First-principles data

Calculations on hexagonal LiBiBa$_6$N$_2$ (P$\bar{6}$m2) with PBEsol yield a mean atomic volume of 35 Å³/atom.
Calculations on TiCrCN (R3m) with MACE-MPA-0 (machine-learned potential) (remark: not the ground state) yield a mean atomic volume of 9 Å³/atom.
Calculations on monoclinic PtZn (C2/m) with PBE yield a mean atomic volume of 15 Å³/atom. In the lab, PtZn (P4/mmm) shows a volume of 14.40 Å³/atom (diffraction).
With MACE-MPA-0+D3(BJ) (machine-learned potential), we obtain for In2SbP (P-4m2) a mean atomic volume of 30 Å³/atom.
With r2SCAN, we obtain for cubic lithium sulphide a mean atomic volume of 15 Å³/atom. In experiments on it, the volume is 15.62 Å³/atom (diffraction).
Calculations on tetragonal LaPdRuSn$_2$ (I$\bar{4}$m2) with PET-MAD-S 1.6 (machine-learned potential) yield a mean atomic volume of 23 Å³/atom.
With PET-OMat-S (machine-learned potential), we obtain for CuSe2 (Pa-3) a mean atomic volume of 19 Å³/atom. As measured, CuSe2 (Pnnm) has a volume of 19.43 Å³/atom (diffraction).
Calculations on tetragonal In$_3$AsP$_2$ (P4mm) with GFN1-xTB (tight binding) yield a mean atomic volume of 20 Å³/atom.
With PBE+D3(BJ), we obtain for Hf2ZrTiN4Br4 (Fmm2) a mean atomic volume of 20 Å³/atom.
Calculations on trigonal PdNi$_2$ (P$\bar{3}$m1) with SevenNet-l3i5 (machine-learned potential) yield a mean atomic volume of 13 Å³/atom.
Calculations on monoclinic ordered GaAl$_{0.5}$In$_{0.5}$O$_3$ (Cm) with PBE yield a mean atomic volume of 12 Å³/atom.
Calculations on wurtzite Si$_{0.5}$Ge$_{0.5}$ with PET-MAD-S 1.6 (machine-learned potential) yield a mean atomic volume of 21 Å³/atom.
Calculations on SiO2 (P6422) with r2SCAN yield a mean atomic volume of 14 Å³/atom. As measured, SiO2 (P6422) has a volume of 13.23 Å³/atom (diffraction).
With LDA, we obtain for monoclinic ordered Ba$_{0.5}$Sr$_{0.5}$Hf$_{0.5}$Zr$_{0.5}$O$_3$ (Cm) a mean atomic volume of 14 Å³/atom.
With PET-OMat-S (machine-learned potential), we obtain for hexagonal cesium magnesium trichloride (CsMgCl$_3$) (P6$_3$/mmc) a mean atomic volume of 30 Å³/atom.
Calculations on Sn4Ge3C (P-43m) with PBEsol yield a mean atomic volume of 25 Å³/atom.